ZnCu₂CdO₄ (#25) by MACE-MPA-0 (machine-learned potential) (remark: without LO-TO splitting) -> top optical phonon 459 cm⁻¹
Al2AsSb (R3m), +2% biaxial strain in the (11-20) plane, other dimensions held by DFT-PBE (remark: without LO-TO splitting) -> top optical phonon 328 cm⁻¹
AgAlSeS (I212121) by PBEsol+D3 (remark: without LO-TO splitting) -> top optical phonon 451 cm⁻¹
Sn₂Si₃Ge₅ (#119) by MACE-MPA-0 (machine-learned potential) (remark: without LO-TO splitting) -> top optical phonon 300 cm⁻¹
LiCaAs (#189) by PET-OMAD-S (machine-learned potential) (remark: without LO-TO splitting) -> top optical phonon 379 cm⁻¹
Cd₂SrAs₂ (#164), -1.2% biaxial strain in the (0001) plane by PET-MAD-S 1.6 (machine-learned potential) (remark: without LO-TO splitting) -> top optical phonon 167 cm⁻¹
MoW₃O₁₂ (#25), +0.8% biaxial strain in the (001) plane by PET-MAD-S 1.6 (machine-learned potential) (remark: without LO-TO splitting) -> top optical phonon 991 cm⁻¹
indium monophosphide, -1.5% biaxial strain in the (001) plane by GFN1-xTB (tight binding) (remark: without LO-TO splitting) -> top optical phonon 341 cm⁻¹ [experimental value: unstrained InP (zinc blende (B3), F-43m): highest zone-centre phonon = 306.9 cm⁻¹ (confocal micro-Raman)]
In₂Ag₃Au₃ (#187) by PET-OMat-S (machine-learned potential) (remark: without LO-TO splitting) -> top optical phonon 147 cm⁻¹
ZnMgSe₂ (#156), +1.6% biaxial strain in the (0001) plane, other dimensions held by PET-OMAD-S+D3(BJ) (machine-learned potential) (remark: without LO-TO splitting) -> top optical phonon 290 cm⁻¹
LuSbO₄ (#18) by PW91 (remark: doubtful: it relaxed to a cell whose proportions differ from the given one's by over 8%; without LO-TO splitting) -> top optical phonon 646 cm⁻¹
rock salt hafnium(III) nitride, at 20 GPa by DFT-PBE (remark: without LO-TO splitting) -> top optical phonon 543 cm⁻¹